First-principles data

SevenNet-0 (machine-learned potential) predicts that Zn substituting for Pd (next to 7 Mg, 6 Pd and 1 Sn) in Mg5Pd6Sn [P2/m] (1 in 12) (remark: doubtful) has a ΔE_sub of 1.06 eV.
LDA gives HgZn2S3 (mercury zinc sulfide) [P3m1] an elastic stiffness coefficient c13 of 58.43 GPa, an elastic stiffness coefficient c33 of 141.3 GPa, an elastic stiffness coefficient c44 of 20.47 GPa, a ν_VRH of 0.364, a longitudinal sound speed in the polycrystalline material of 4.383 km/s and a v_t (polycrystal) of 2.027 km/s.
PBEsol predicts that a substitutional molybdenum impurity at the silicon site in wurtzite-derived beryllium silicon nitride (on 1 of 8 sublattice sites) has a ΔE_sub of 5.09 eV.
r2SCAN gives Zr3TiCo4Ni4Zn4 [I-42m] a formation energy of -0.29 eV atom⁻¹.
EV93 predicts that the (11-20) surface plane of PdCo2NiGe2 (palladium cobalt nickel germanide) [P3m1] (8.0 Å thick) has a magnetization M of 0.38 μB per atom.
rVV10 predicts that Al substituting for Sn (site 1 of 2) in ZrSn3Se8 [P2/m] (1 in 9) has a ΔE_sub of -0.62 eV.
HSE06 gives a substitutional antimony impurity at the selenium site (site 2 of 10) in a sheet of Hf3ZrTiSe10 (hafnium zirconium titanium selenide) (on 1 of 20 sublattice sites) (remark: doubtful: a missing or small moment may come from starting with too little spin, or none) a work function of 5.69 eV.
PBEsol predicts that Pb2CdSn2S5 (lead cadmium tin sulfide) [R-3m] has an elastic stiffness coefficient c44 of 33.30 GPa, a ν_VRH of 0.320, a longitudinal sound speed in the polycrystalline material of 3.918 km/s, a v_t (polycrystal) of 2.015 km/s and a θ_D from the mean sound velocity of 234.0 K.
PBEsol gives Heusler TiFe2Sn [Fm-3m] a volume of 13.3 Å^3/atom. When it is measured, the volume is 14.01 Å³/atom (diffraction).
PBEsol gives the (110) surface plane of Zr-Ru-Ir-Al compound ZrRuIrAl [F-43m] (8.8 Å thick) a surface formation energy of 2.41 J/m2.
DSH predicts that Sr4PSbCl2 [P2/m] has a theoretical band gap of 1.97 eV.
HLE17 predicts that K2NaMnCl6 [I4/m] has a largest atomic spin magnetic moment of 4.029 μB.
r2SCAN predicts that a substitutional antimony impurity at the gold site in Nb-Au compound NbAu2 [P6/mmm] (on 1 of 18 sublattice sites) has a lattice parameter a of 4.665 angstrom, a lattice constant c of 2.782 angstrom, a ⟨d⟩ from the doped site to its 11 NNs of 2.928 angstrom and a volumetric strain based on volume per atom of 1.555 %.
r²SCAN+D3(BJ)-ATM gives In2Al3P3As2 [Imm2] (remark: doubtful) an electron effective mass m* of 0.39 m_e.
HISS gives nickel perrhenate [P-3m1] (remark: doubtful) an electron effective mass m* of 2.05 m_e.
HISS+SOC gives the (110) surface of Pb4SSe2Te [P4/mmm] (9.2 Å film) an electron affinity χ of 4.38 eV.
EAM (force field) predicts that Pt16Au2Ag9 [Imm2] (close pair) has a pair association energy (negative favors association) of -0.084 eV.
HSE06 gives Sb substituting for Ge (4-fold site) in Ti4Pt3NiGe4 [P-4m2] (1 in 16) (remark: doubtful: it includes the strain energy of another functional's geometry) a ΔE_sub of 0.74 eV.
SG4 gives Zr3Ni4SiGe3 [Imm2] a volume of 14.6 Å^3/atom.
r²SCAN+SOC predicts that a substitutional silicon impurity at the gallium site (next to 4 Sb) in InGa3P2Sb2 [P-4m2] (on 1 of 12 sublattice sites) (remark: doubtful) has a ΔE_sub of 1.41 eV.
PBEsol predicts that a neutral palladium-on-bismuth antisite in Pd-Cu-Bi compound Pd6CuBi [P4/mmm] (pure-element reservoirs, 32-atom supercell) has an E_f of 0.96 eV.
WC gives the (010) surface plane of YAsSe [Pnma] (5.8 Å thick) a work function of 4.67 eV.
PET-OMat-S (machine-learned potential) predicts that the (001) surface plane of Mn-Co-Pt-Ni compound MnCoPt2Ni2 [P2/m] (12.7 Å thick) has a surface formation energy of 1.40 J/m2.
LDA gives a free-standing 2D crystal of Hf2VS4Te2 [C2/m] (number of layers: 1) (remark: doubtful) a density of electronic states g(E) within roughly 0.2 eV on either side of the Fermi level of 0.550 states/eV per atom.
r2SCAN predicts that the (010) surface plane of Ba6PtS5 (barium platinum sulfide) [C2/m] (13.4 Å thick) has an ionization potential of 4.08 eV.
SOGGA11 predicts that Ti3Ta4SiC4 [P3m1] has a density of electronic states g(E) within roughly 0.4 eV on either side of the Fermi level of 0.496 states/eV per atom.
r2SCAN predicts that Pd substituting for Cu (next to 12 Co, 3 Cu and 1 Nb) in TiNbCo8Cu2 [Cm] (1 in 6) (remark: doubtful) has a ΔE_sub of -0.77 eV.
PBEsol predicts that Fe3Co2Pd [P4/mmm] has a magnetization M of 2.00 μB per atom.
HSE06 predicts that the (100) surface plane of GdCoSi3 (gadolinium cobalt silicide) [I4mm] (6.0 Å thick) has a theoretical band gap of 0.00 eV.
r2SCAN gives the Zr-Ni-Cu compound Zr4NiCu [I422] a density of electronic states g(E) within roughly 0.2 eV on either side of the Fermi level of 1.007 states/eV per atom.
r²SCAN+SOC gives a neutral Pd-on-Sc antisite in LaScPd2 [P4/mmm] (32-atom cell) a density of electronic states g(E) within roughly 0.4 eV on either side of the Fermi level of 0.732 states/eV per atom.
PBEsol gives a neutral interstitial boron atom in La-Pd-Zn compound La2Pd6Zn [P-3m1] (pure-element reservoirs, 27-atom supercell) an E_f of 1.09 eV.